Computed values

Within PBE+U, triclinic Rb6NiGe2O8 (No. 2) is found to have a ΔEf of -1.89 eV per atom.
tetragonal Sr2GaTaO6 (No. 87) (uniaxial strain ε = -1% along [001]) was studied in GGA-PBE, where its strain-induced change in total energy equals 0.741 meV atom⁻¹ and its uniaxial stress σ (positive in tension) equals -1.934 GPa.
tetragonal RhCuAl2 (No. 123) was studied in GGA-PBEsol, where its K0 equals 164 GPa.
SnSiO4 (C2221) was studied in MACE-MPA-0 (machine-learned potential), where its Voigt–Reuss–Hill shear modulus equals 19.84 GPa, its Hill-averaged Young's modulus equals 44.29 GPa and its frequency of the highest optical mode at Γ in the computed cell equals 990.0 1/cm.
Within GGA-PBEsol, rhombohedral InGaAl2O6 (No. 146) is found to have an atomic volume of 9.7 Å³ per atom.
rhombohedral ordered CsBa1.5Sr1.5 (No. 160) (uniaxial strain ε = +1% along [0001]) was studied in GGA-PBE, where its lattice parameter along the a axis equals 7.229 Å, its cell parameter along the c axis equals 35.84 Å, its crystallographic density Dx equals 2.889 g/cm3, its average nearest-neighbour interatomic distance equals 4.420 Å, its minimum first-shell distance around Cs equals 4.419 Å and its maximum distance from Cs to its first-shell neighbors equals 4.519 Å.
A free-standing 2D crystal of SnPtS3Se (uniaxial strain εxx = +6%, x ∥ shortest lattice vector) was studied in GGA-PBEsol (remark: doubtful), where its electron affinity χ equals 5.14 eV.
Within GFN1-xTB (tight binding), a sheet of Zr2SnPtSe8 (-1.6% uniaxial strain along a shortest lattice vector) is found to have a strain-induced change in total energy of 1.308 meV atom⁻¹ and a uniaxial membrane stress (negative in compression) of -0.605 N/m.
In the lab, WSe2 (P63/mmc) shows a band gap of 1.2 eV (n-type). Within HSE, 2H-WSe2 ((0001) biaxial strain, ε∥ = +3%, ε⊥ = 0) is found to have a calculated energy band gap of 1.31 eV.
trigonal HfSiCSn (No. 156) was studied in GGA-PBE (remark: doubtful: the cell's symmetry or starting geometry may have kept it from a lower structure), where its near-Fermi-level density of states (DOS, window half-width ≈ 0.2 eV) equals 0.567 states/eV per atom.
CsKAgInCl6 (P4/nmm) was studied in PET-OMat-S (machine-learned potential), where its Voigt–Reuss–Hill shear modulus equals 7.00 GPa, its Hill-averaged Young's modulus equals 18.73 GPa, its frequency of the highest optical mode at Γ in the computed cell equals 292.0 1/cm, its energy relative to the ordered F-43m structure equals 34.04 meV atom⁻¹, its Poisson's ratio (Voigt–Reuss–Hill average) equals 0.337 and its speed of sound (longitudinal, polycrystalline) equals 2.938 km s⁻¹.
Within SCAN, orthorhombic Li2Ga (No. 63) is found to have a near-Fermi-level density of states (DOS, window half-width ≈ 0.2 eV) of 0.227 states/eV per atom.
A free-standing 2D crystal of WSeTe was studied in GGA-PBEsol, where its electron affinity χ equals 3.45 eV.
Within LDA, trigonal BiTaS2Se2 (No. 156) (pressurized to 3 GPa) is found to have a near-Fermi-level density of states (DOS, window half-width ≈ 0.2 eV) of 0.655 states/eV per atom.
A free-standing 2D crystal of TiSe2 (+1.5% in-plane biaxial strain) was studied in vdW-DF-cx, where its minimum optical phonon frequency ω_min at the Γ point (imaginary modes negative) equals 102.7 1/cm.
zincblende Si0.5Ge0.5 was studied in GFN1-xTB (tight binding), where its energy relative to the ordered Pmma structure equals 18.58 meV atom⁻¹.
Within r²SCAN, cubic KLaFeTaO6 (No. 216) is found to have a total magnetic moment per atom of 0.50 μB/atom.
Within r2SCAN+rVV10, rhombohedral Sb2STe2 (No. 160) is found to have a me* of 0.13 m_e.
As measured, Ti5Sn3 (P63/mcm) has a volume of 19.13 Å³/atom (diffraction). hexagonal Ti5Sn3 (No. 193) was studied in BLYP, where its atomic volume equals 20.1 Å³ per atom.
Measurements on VN (Fm-3m) at ambient pressure find a volume of 8.79 Å³/atom (diffraction). Within SevenNet-l3i5 (machine-learned potential), tetragonal VN (No. 129) (pressurized to 8 GPa) is found to have an atomic volume of 8.5 Å³ per atom.
Within GGA-PBEsol, orthorhombic Zr2Nb3CN4 (No. 71) is found to have a ΔEf of -1.34 eV per atom.
When CdF2 (Fm-3m) is measured, the band gap is 8.0 eV (cubic fluorite). fluorite CdF2 (Fm-3m) was studied in GGA-PBEsol, where its calculated energy band gap equals 2.88 eV.
Within PET-OMAD-S (machine-learned potential), rhombohedral LaAgO2 (No. 166) (under uniaxial strain of +2% in the [0001] direction, other dimensions fixed) (remark: without LO-TO splitting) is found to have a top zone-centre optical mode of 536 1/cm.
monoclinic ordered TiSi0.625Ge0.375 (No. 8) (pressurized to 4 GPa) was studied in revTPSS, where its atomic volume equals 14.6 Å³ per atom.
cubic ordered Zr0.25Ti0.75N (No. 221) (uniaxial strain ε = -2% along [001]) was studied in LDA (VWN), where its near-Fermi-level density of states (DOS, window half-width ≈ 0.2 eV) equals 0.407 states/eV per atom.
Within LDA, tetragonal GeSnSSe (No. 123) is found to have a ΔEf of -0.32 eV per atom.
Within LDA, tetragonal Fe3Co3Pb2C2 (No. 115) is found to have a total magnetic moment per atom of 0.13 μB/atom.
Within r²SCAN, Ge8S2Se5Te (Pm) is found to have a calculated direct band gap of 0.830 eV.
Within HSE, cubic TiRuTe (No. 216) is found to have a calculated direct band gap of 2.037 eV.
Within MACE-MPA-0 (machine-learned potential), orthorhombic Ge2N2O (No. 36) ((100)-plane biaxial strain: +1.2%) is found to have a strain-induced change in total energy of 2.240 meV atom⁻¹ and a mean in-plane normal stress in the tension-positive convention of 2.078 GPa.
Within PET-OMat-S (machine-learned potential), monoclinic FeCoB (No. 8) (uniaxial strain ε = -0.8% along [010]) is found to have an atomic volume of 8.8 Å³ per atom.
Within r²SCAN, hexagonal FeNbSe4 (No. 187) ((0001)-plane biaxial strain: -1.2%) is found to have a near-Fermi-level density of states (DOS, window half-width ≈ 0.2 eV) of 0.561 states/eV per atom, an electron spin polarization in an energy window around EF of 18.03 % and a largest on-site spin moment of 2.399 μ_B.